Simulation summary

With DFT-r2SCAN, we obtain for BaHfAg₄ (space group Pmma) a volume of 24.7 Å³/atom. With DFT-HSE06, we obtain for CdZnS₂ (space group Pmc2₁) a volume of 22.6 Å³/atom. With DFT-r2SCAN, we obtain for Ba₂MoN₂ (space group P6̄) a volume of 27.0 Å³/atom. With r2SCAN+U, we obtain for CuMgSiO₄ (space group P4₂/m) a volume of 12.3 Å³/atom. With r2SCAN+rVV10, we obtain for Hf₂O₃Se (space group P2₁/c) a volume of 13.1 Å³/atom. Calculations on BaMg₂Sb₂ (space group P3̄m1) with SCAN yield a volume of 32.4 Å³/atom. Experiment gives it a volume of 31.92 Å³/atom (diffraction). With DFT-r2SCAN, we obtain for Ni₂Pd₄Cu₃ (space group C2/m) a volume of 13.0 Å³/atom. With r2SCAN+rVV10, we obtain for Zn3Sb2P4 (space group P21) a volume of 23.2 Å³/atom. With DFT-r2SCAN, we obtain for SrSnO (space group P2₁/m) a volume of 24.0 Å³/atom. Calculations on MgNi3CoMnO7 (space group C2/m) with DFT-HSE06 yield a volume of 9.6 Å³/atom. With DFT-r2SCAN, we obtain for AlB (space group R3̄m) a volume of 10.6 Å³/atom. Calculations on NiFeHTeO₆ (space group P2₁) with r2SCAN+U yield a volume of 9.9 Å³/atom. Calculations on ZnNi₂ZrO₅ (space group Cmcm) with r2SCAN+U yield a volume of 10.0 Å³/atom. Calculations on HfZrSn₂O₆ (space group P2₁/c) with r2SCAN+rVV10 yield a volume of 13.8 Å³/atom. With r2SCAN+rVV10, we obtain for Hf₂Te₅ (space group C2/m) a volume of 31.5 Å³/atom. Calculations on PdTe₄ (space group C2) with r2SCAN+rVV10 yield a volume of 27.4 Å³/atom. With r2SCAN+rVV10, we obtain for TiMnAuP (space group Pm) a volume of 15.9 Å³/atom. With DFT-r2SCAN, we obtain for Nb₁₂CrMn₃ (space group Fm3̄) a volume of 17.2 Å³/atom. With DFT-r2SCAN, we obtain for HfSi3 (space group Cmcm) a volume of 17.3 Å³/atom. Calculations on YFeOs (space group P4₁22) with DFT-r2SCAN yield a volume of 17.4 Å³/atom. Calculations on SrRhAl (space group Imma) with DFT-r2SCAN yield a volume of 20.3 Å³/atom. Calculations on MnRu₄ (space group R3̄m) with DFT-r2SCAN yield a volume of 13.5 Å³/atom. With r2SCAN+rVV10, we obtain for LaTiAs₂ (space group P4/nmm) a volume of 24.3 Å³/atom. With r2SCAN+U, we obtain for Y₂Cu₂O₅ (space group Pnma) a volume of 13.8 Å³/atom. In experiments on Y2Cu2O5 (Pnma), the volume is 13.77 Å³/atom (diffraction). Calculations on Cu3Ti2Ru2O12 (space group Pn-3) with r2SCAN+U yield a volume of 10.4 Å³/atom. With DFT-r2SCAN, we obtain for SrSc2SiO6 (space group Pnma) a volume of 12.0 Å³/atom. With r2SCANh, we obtain for AuRhO2 (space group R-3m) a volume of 12.6 Å³/atom. With DFT-r2SCAN, we obtain for Ba₃HfSe₅ (space group Pnma) a volume of 34.1 Å³/atom. Calculations on MnCoB₂ (space group Pmc2₁) with DFT-r2SCAN yield a volume of 8.0 Å³/atom. Calculations on PtZnSi (space group F-43m) with DFT-r2SCAN yield a volume of 16.3 Å³/atom. Calculations on NiPd₁₃Cu₁₈ (space group Fm3̄m) with DFT-r2SCAN yield a volume of 12.9 Å³/atom. With r2SCAN+U+rVV10, we obtain for NiZrSnO₆ (space group Pna2₁) a volume of 10.6 Å³/atom.